{"compound": "CoAu2Al2", "space_group": "I4/mmm", "method": "DFT-PBEsol", "average volume per atom [Å^3/atom]": 15.1}
{"compound": "TiNbSi4", "space_group": "C2/m", "system": "+3% biaxial strain in the (001) plane", "method": "MACE-MPA-0 (machine-learned potential)", "average volume per atom [Å^3/atom]": 15.1}
{"compound": "TiRh", "space_group": "P4/mmm", "method": "DFT-r2SCAN", "average volume per atom [Å^3/atom]": 14.8, "lab value": "volume 14.95 Å³/atom (diffraction)"}
{"compound": "Ga3AlTeSe3", "space_group": "P3m1, #156", "system": "(0001) biaxial strain, ε = +0.5%", "method": "r²SCAN+D3(BJ)", "average volume per atom [Å^3/atom]": 26.3}
{"compound": "Cd4S3Te", "space_group": "Cmmm, #65", "method": "DFT-PBEsol", "average volume per atom [Å^3/atom]": 21.6}
{"compound": "BeZn5Se2Te4", "space_group": "P3m1, #156", "method": "DFT-HSE06", "average volume per atom [Å^3/atom]": 25.9}
{"compound": "WAu3", "space_group": "Pmmn, #59", "system": "-0.75% axial strain in the [010] direction", "method": "EAM (force field)", "average volume per atom [Å^3/atom]": 17.5}
{"compound": "MgV2P2O10", "space_group": "C2/m, #12", "system": "+2% axial strain in the [010] direction", "method": "DFT-PBEsol", "average volume per atom [Å^3/atom]": 11.8}
{"compound": "rock-salt TaC", "space_group": "Fm-3m, #225", "system": "(111) biaxial strain, ε = -2.4%", "method": "DFT-r2SCAN", "average volume per atom [Å^3/atom]": 10.8, "lab value": "unstrained TaC (Fm-3m): volume 11.04 Å³/atom (diffraction)"}
{"compound": "CaTiF6", "space_group": "R-3", "method": "DFT-r2SCAN", "average volume per atom [Å^3/atom]": 15.4, "lab value": "CaTiF6 (R-3m): volume 16.99 Å³/atom (diffraction)"}
{"compound": "HfTiTa2Se2Te6", "space_group": "P1, #1", "method": "r²SCAN+D3(BJ)", "average volume per atom [Å^3/atom]": 26.8}
{"compound": "VNi4Si5", "space_group": "P3m1", "method": "DFT-PBEsol", "average volume per atom [Å^3/atom]": 12.9}
{"compound": "Zr2Sn2S5Se3", "space_group": "P3m1", "system": "at 4 GPa", "method": "rev-vdW-DF2", "average volume per atom [Å^3/atom]": 21.7}
{"compound": "RbCrSnSe4", "space_group": "P1, #1", "method": "DFT-r2SCAN", "average volume per atom [Å^3/atom]": 29.6}
{"compound": "IrAlCl6", "space_group": "C2/m, #12", "method": "optB88-vdW", "average volume per atom [Å^3/atom]": 22.3}
{"compound": "TiNiCu2", "space_group": "P21/m", "method": "DFT-r2SCAN", "average volume per atom [Å^3/atom]": 12.4}
{"compound": "Na3InCl6", "space_group": "R3, #146", "system": "at 1 GPa", "method": "DFT (LDA)", "average volume per atom [Å^3/atom]": 22.6}
{"compound": "Cs2RbAgF6", "space_group": "Fm-3m, #225", "method": "DFT-r2SCAN", "average volume per atom [Å^3/atom]": 20.7}
{"compound": "GaFe", "space_group": "Pm-3m, #221", "method": "MACE-MPA-0 (machine-learned potential)", "average volume per atom [Å^3/atom]": 12.5, "lab value": "GaFe (R-3m): volume 13.33 Å³/atom (diffraction)"}
{"compound": "Zr2Co3Ni", "space_group": "R-3m", "method": "SevenNet-l3i5 (machine-learned potential)", "average volume per atom [Å^3/atom]": 13.8}
{"compound": "KAlSe2", "space_group": "I-42d", "system": "at 8 GPa", "method": "MACE-MPA-0+D3(BJ) (machine-learned potential)", "average volume per atom [Å^3/atom]": 22.9}
{"compound": "LuHBrI", "space_group": "P3m1", "method": "r²SCAN+D3(BJ)", "average volume per atom [Å^3/atom]": 23.2}
{"compound": "Ru2PtNiN", "space_group": "P4/mmm, #123", "system": "at 10 GPa", "method": "DFT-PBEsol", "average volume per atom [Å^3/atom]": 11.6}
{"compound": "TaNb2Co8Al", "space_group": "R3m, #160", "system": "+0.5% axial strain in the [0001] direction", "method": "MACE-MPA-0 (machine-learned potential)", "average volume per atom [Å^3/atom]": 12.5}